{"compound": "intermetallic IrRhCdPb", "space_group": "#216", "method": "LDA+SOC", "N(E) within ~0.2 eV of EF [states/eV per atom]": 0.668, "average Fermi velocity [10⁵ m/s]": 3.664, "elastic modulus C11 [GPa]": 167.6, "elastic modulus C12 [GPa]": 186.8, "elastic modulus C44 [GPa]": 68.69}
{"compound": "intermetallic ZrTa2Rh9", "space_group": "#164", "system": "[11-20] axis strained uniaxially by +1%", "method": "r2SCAN", "average strain perpendicular to the loading direction [%]": -0.247}
{"compound": "rubidium sodium iridium fluoride Rb2NaIrF6", "space_group": "#225", "method": "LDA", "volume [A^3/atom]": 14}
{"compound": "intermetallic Rh2NiAl", "space_group": "#123", "method": "HSE06", "elastic Debye temperature θD [K]": 485.1}
{"compound": "cubic ReO3", "system": "under 6 GPa", "measured": "ReO3 (Pm-3m) at ambient pressure: volume = 13.02 Å³/atom (diffraction)", "method": "HSE06", "volume [A^3/atom]": 13}
{"compound": "pyrargyrite (Ag3SbS3)", "space_group": "#161", "measured": "a = 11.052, c = 8.718 Å (299 K, powder XRD), density = 5.8 g/cm³ (pyrargyrite)", "method": "HSE06", "cell parameter a [Å]": 10.98, "unit-cell edge length c [Å]": 9.547, "density ρ [g/cc]": 5.412, "mean nearest-neighbour distance [Å]": 2.452}
{"compound": "intermetallic Ir3Pt", "space_group": "#166", "method": "r2SCAN", "N(E) within ~0.2 eV of EF [states/eV per atom]": 1.026, "average Fermi velocity [10⁵ m/s]": 5.479}
{"compound": "Ca2MnO3", "space_group": "P-3m1", "method": "PBEsol", "me* [m0]": 0.71}
{"compound": "Mg3ZnSe3Te", "space_group": "#6", "method": "HSE06", "volume [A^3/atom]": 27}
{"compound": "yttrium zirconium nitride Y2ZrN3", "space_group": "#139", "method": "r2SCAN", "formation energy from the elements [eV atom⁻¹]": -2.0}
{"compound": "Ba2HFCl2", "space_group": "P-4m2", "method": "r2SCAN", "formation energy from the elements [eV atom⁻¹]": -2.7}
{"compound": "Pb2SSe", "space_group": "R-3m", "method": "r2SCAN", "volume [A^3/atom]": 28}